- InGa3P3As in P3m1: PBEsol (remark: without LO-TO splitting) highest-frequency Γ mode without LO–TO splitting 372 1/cm
- Co2Ni3Ag in P4/mmm: SevenNet-0 (machine-learned potential) Voigt–Reuss–Hill shear modulus 54.35 GPa, E_VRH 148.6 GPa, C11 297.8 GPa, C12 100.8 GPa, C13 162.0 GPa, C33 227.7 GPa
- B2 CoGa in Pm-3m: HSE06 mean atomic volume 11.4 Å3/atom; vs experiment: volume = 11.92 Å³/atom (diffraction)
- Ta5Ru in Cmmm: LDA (remark: doubtful: it includes the strain energy of another functional's geometry) enthalpy of formation -0.15 eV atom⁻¹
- Ge2STe in R3m, external pressure of 6 GPa: r²SCAN0 computed Eg^dir 0.797 eV
- A-gadolinia, (10-10) in-plane biaxial strain of -2.4%: HSE06 lowest Γ-point phonon frequency excluding acoustic modes (imaginary reported as negative) 107.6 1/cm
- SrAg2Au2 in I4/mmm: r2SCAN electrical resistivity at 300 K 13.3 uOhm cm
- CaMgPd2Zn in I-4m2: PET-MAD-S 1.6 (machine-learned potential) bulk modulus B 70 GPa
- β-silicon nitride in P63/m, -1.5% [11-20] uniaxial strain: r2SCAN (remark: without LO-TO splitting) highest-frequency Γ mode without LO–TO splitting 1076 1/cm; vs experiment: unstrained Si3N4 (beta, P63/m): highest zone-centre phonon = 1045 cm⁻¹ (ceramic, 300 K, micro-Raman)
- delafossite ScCuO2 in R-3m, +1.5% biaxial strain in the (11-20) plane, other dimensions held: PBEsol lowest Γ-point phonon frequency excluding acoustic modes (imaginary reported as negative) 135.3 1/cm
- Rb4PI in R-3m: HSE06 C33 11.30 GPa, C44 4.68 GPa, VRH Poisson's ratio 0.272, longitudinal sound speed in the polycrystalline material 2.325 km/s, transverse elastic wave velocity in the polycrystal 1.301 km/s, θD from elastic constants 116.1 K
- Ti2AlN in R3m: r2SCAN enthalpy of formation -1.27 eV atom⁻¹
- Cu2ZnIn2Se3S2 in Cm: PBEsol Voigt–Reuss–Hill shear modulus 25.28 GPa, E_VRH 67.46 GPa, maximum phonon frequency at Γ (simulation cell) 327.0 1/cm, formation energy referenced to the Cm phases of Cu2ZnIn2S5 and Cu2ZnIn2Se5 1.335 meV atom⁻¹, VRH Poisson's ratio 0.334, longitudinal sound speed in the polycrystalline material 4.345 km/s
- pyrite-type lead(IV) oxide: HSE06 energy difference ΔE with respect to the Pnnm phase 61.41 meV atom⁻¹
- TiMoSiGe in Pmm2: PBEsol lowest Γ-point phonon frequency excluding acoustic modes (imaginary reported as negative) 81.00 1/cm, electron-phonon coupling parameter 0.326, average distance an electron travels between collisions at 300 K 7.605 nm
- barium aluminum niobate in Fm-3m, -1.2% [111] uniaxial strain: PBEsol computed band gap 3.04 eV
- TaZrC2 in R3m, on the lattice of TaNbC2: PBEsol mean nearest-neighbor separation 2.192 Å, mean Zr-site bond distance (CN = 6) 2.297 Å
- YRu2Zn2C in P4/mmm: SevenNet-0 (machine-learned potential) enthalpy of formation -0.33 eV atom⁻¹
- Sr2Y2O5 in C2/m, at the lattice parameters of Sr2Sc2O5: r2SCAN (remark: without LO-TO splitting) highest-frequency Γ mode without LO–TO splitting 707 1/cm
- ScSbS3 in R3c: TASK computed Eg^dir 2.247 eV
- Ta2CrRh9 in P-3m1: PBEsol lowest Γ-point phonon frequency excluding acoustic modes (imaginary reported as negative) 99.50 1/cm
- In2Al2PSb3 in R3m, (0001) in-plane biaxial strain of -3%: PET-OMat-S (machine-learned potential) (remark: without LO-TO splitting) highest-frequency Γ mode without LO–TO splitting 405 1/cm
- Bi3SbSe2Te4 in R3m, -1.5% [1-100] uniaxial strain: PET-OMat-S+D3(BJ) (machine-learned potential) mean atomic volume 31.4 Å3/atom
- Mg2ZnPb3Se3Te3 in P31m: HISS transverse elastic wave velocity in the polycrystal 1.667 km/s, θD from elastic constants 177.1 K